Crystal & Symmetry & Case & Functional & Remark & Result & experiment \\
\hline
BaSr2Zr3O9 & Cmmm & - & WC & - & me* 0.48 m_e & - \\
Hf2 N2 S1 & P63/mmc & under biaxial strain of -3% in the (0001) plane & PET-OMat-S (machine-learned potential) & - & energy difference ΔE with respect to the unstrained lattice 33.90 meV/atom; mean in-plane stress (negative in compression) -13.10 GPa & - \\
As2 Ga2 In3 P3 & Imm2 & - & SevenNet-l3i5 (machine-learned potential) & - & cell volume per atom 25.3 Å3/atom & - \\
Cd5 Mg3 Se2 Te6 & R3m & - & DFT-LDA & - & cell volume per atom 31.1 Å3/atom & - \\
Mg2 Se5 Zn3 & R3m & - & MACE-MPA-0 (machine-learned potential) & - & cell volume per atom 25.2 Å3/atom & - \\
Ge1 Si1 & Pmma & - & DFT (PBE) & - & compression modulus 75 GPa & - \\
Al1 I2 Pd5 & - & sheet, +1.5% in-plane uniaxial strain perpendicular to the shortest lattice vector & MACE-MPA-0 (machine-learned potential) & without LO-TO splitting & highest phonon wavenumber at q = 0 (without LO–TO splitting) 245 cm^-1 & - \\
Nb1 S4 W1 & P-6m2 & - & DFT (PBE) & - & average DOS within approximately ±0.2 eV of the Fermi level 0.421 states/eV per atom & - \\
Al1 As2 Ga1 & P3m1 & -2.4% equibiaxial strain in (0001), other strain components zero & PBE+D3(BJ) & - & lowest zone-centre optic mode frequency (negative when imaginary) 55.71 cm^-1 & - \\
Co3 Ni3 Ru2 & P4mm & in the Fe2Co3Ni3 lattice & DFT (PBEsol) & - & net spin moment 0.45 μB/atom & - \\
C6 Si5 Sn1 & P3m1 & - & PBE+rVV10L & - & me* 0.41 m_e & - \\
Cr1 Hf2 Mo1 N4 & P4mm & - & DFT (PBE) & not the ground state & calculated density 10.82 g/cm^3; mean nearest-neighbour (NN) spacing 2.136 Å; cell parameter a 3.118 Å; c lattice constant 8.852 Å; ⟨dNN⟩ (Cr site, 6-fold coordination) 2.171 Å & - \\
B2 Mn1 & P6/mmm & - & DFT-LDA & not the ground state & net spin moment 0.58 μB/atom & saturation moment per atom = 0.0833 μB (AlB2 type, bulk magnetic measurements) \\
Hf1 S2 Se2 Sn1 & P3m1 & - & PBE0 & - & computed bandgap energy 2.03 eV & - \\
As1 Cd2 I1 & P3m1 & sheared by +1.5% between the [0001] and [1-100] axes & PET-OMAD-S+D3(BJ) (machine-learned potential) & without LO-TO splitting & highest phonon wavenumber at q = 0 (without LO–TO splitting) 225 cm^-1 & - \\
Na2 Nb1 O6 Ta1 & Fm-3m & - & DFT (PBE) & - & compression modulus 188 GPa & - \\
Bi1 Te3 V1 & - & sheet & r²SCAN+D3(BJ) & doubtful & conduction band minimum below the vacuum level 4.62 eV & - \\
Al2 Ga3 In1 P6 & Cm & - & HSE06@PBE & - & computed Eg (direct) 2.231 eV & - \\
Mo3 O12 Te1 & Pm & - & rVV10 & - & computed bandgap energy 0.00 eV & - \\
MnFeCoSn & F-43m & -0.75% uniaxial strain along [110] & DFT (PBEsol) & - & net spin moment 1.02 μB/atom & unstrained MnFeCoSn (F-43m): saturation moment per atom = 1.025 μB (5 K, SQUID-VSM magnetometry) \\
Fe3 Pd1 Pt3 & R3 & - & PET-OMat-S (machine-learned potential) & - & cell volume per atom 14.3 Å3/atom & - \\
Se4 Ta1 W1 & P-3m1 & under biaxial strain of +1% in the (0001) plane & DFT-LDA & - & average DOS within approximately ±0.4 eV of the Fermi level 0.364 states/eV per atom & - \\
Ce1 O1 P1 Ru1 & P4/nmm & 20 GPa & DFT-LDA & - & largest on-site spin moment 0.001 μ_B & - \\
Ge3 N8 Pb1 Si2 & Pm & - & MACE-MPA-0 (machine-learned potential) & - & enthalpy of formation -0.19 eV atom⁻¹ & - \\
Co1 Si2 & I4/mmm & 4 GPa & GFN1-xTB (tight binding) & - & cell volume per atom 12.6 Å3/atom & Co1 Si2 (Fm-3m) at ambient pressure: volume = 12.87 Å³/atom (diffraction) \\
Ni3 Pd1 & Fm-3m & 5 GPa & DFT (PBE) & - & average DOS within approximately ±0.2 eV of the Fermi level 1.522 states/eV per atom; average Fermi velocity 2.476 10⁵ m/s; spin polarisation near the Fermi level -62.18 %; largest on-site spin moment 0.638 μ_B & - \\
S3 Se1 Zn4 & P3m1 & under biaxial strain of +0.5% in the (11-20) plane & CHGNet 0.3.0 (machine-learned potential) & - & cell volume per atom 21.1 Å3/atom & - \\
Al2 Co3 Ni3 & P-6m2 & - & DFT (PBEsol) & - & calculated density 7.662 g/cm^3; mean nearest-neighbour (NN) spacing 2.474 Å; cell parameter a 4.988 Å; c lattice constant 4.091 Å; ⟨dNN⟩ (Ni site, 12-fold coordination) 2.497 Å & - \\
O6 Pb2 Ti1 Zr1 & P4mm & - & DFT (PBEsol) & doubtful & me* 0.95 m_e & - \\
Ga1 P1 & R-3m & under biaxial strain of -1% in the (11-20) plane & DFT (PBEsol) & - & energy difference ΔE with respect to the unstrained lattice 2.331 meV/atom; mean in-plane stress (negative in compression) -1.868 GPa & - \\
Br1 Cl5 Cs2 In1 Sb1 & I4mm & - & HSE06@PBE & - & computed bandgap energy 1.36 eV & - \\
Cr1 Li2 Se2 & P-4m2 & - & DFT (PBEsol) & - & average DOS within approximately ±0.2 eV of the Fermi level 0.412 states/eV per atom; spin polarisation near the Fermi level 100 %; largest on-site spin moment 3.530 μ_B & - \\